Simulation summary

formula	space group	functional	volume [Å³/atom]	experimental value
rhombohedral Hf4Ga2C3 (hafnium gallium carbide)	R-3m	r2SCAN meta-GGA	14.5	-
cubic La3SnC (lanthanum tin carbide)	Pm-3m	r2SCAN meta-GGA	28.5	-
tetragonal BaIr2P2 (barium iridium phosphide)	I4/mmm	DFT (PBE)	20.2	volume 19.58 Å³/atom (diffraction)
LaNi2	P6/mmm	DFT (PBE)	19.4	LaNi2 (Fd-3m): volume 16.80 Å³/atom (diffraction)
trigonal CdBr2 (cadmium bromide)	P-3m1	r2SCAN+rVV10	28.7	-
tetragonal KBa2AlTe4 (potassium barium aluminum telluride)	I-42m	r2SCAN+rVV10	35.8	-
cubic intermetallic ThAu2In	Fm-3m	DFT (PBE)	23.2	volume 22.09 Å³/atom (diffraction)
orthorhombic Y2AlGe (yttrium aluminum germanide)	Amm2	DFT (PBE)	23.9	-
tetragonal Na3AsS4	P-421c	r2SCAN meta-GGA	22.0	-
monoclinic Zn3S2F2	Cm	r2SCAN meta-GGA	21.5	-
cubic intermetallic LiPd2Pb	Fm-3m	r2SCAN meta-GGA	16.6	volume 16.26 Å³/atom (diffraction)
trigonal InGaTeO6	P312	r2SCAN meta-GGA	11.4	-
orthorhombic ZrGeTe	Cmcm	DFT (PBE)	26.6	ZrGeTe (P4/nmm): volume 21.42 Å³/atom (diffraction)
O3-NaTiO2	R-3m	DFT (PBE)	10.8	-
Ba2YTaO6	I4/m	r2SCAN meta-GGA	15.1	-
YO(OH)	P21/m	r2SCAN+rVV10	10.9	-
orthorhombic Ca2CeO4 (calcium cerium oxide)	Pbam	r2SCAN meta-GGA	14.5	-
hexagonal ThRu3B2 (thorium ruthenium boride)	P6/mmm	r2SCAN+rVV10	13.4	volume 13.54 Å³/atom (diffraction)
tetragonal ErNi2As2 (erbium nickel arsenide)	I4/mmm	DFT-LDA	14.9	-
tetragonal BaRu2B2 (barium ruthenium boride)	I4/mmm	r2SCAN meta-GGA	18.1	-
cubic intermetallic Li2PdBi	F-43m	r2SCAN+rVV10	17.1	-
tetragonal CuHg3Te4 (copper mercury telluride)	I-42m	DFT (PBE)	33.4	-
hexagonal NaCu5S3 (sodium copper sulfide)	P6322	r2SCAN meta-GGA	16.1	-
orthorhombic AgBiSCl2	Cmcm	vdW-DF3-opt2	23.8	volume 24.02 Å³/atom (diffraction)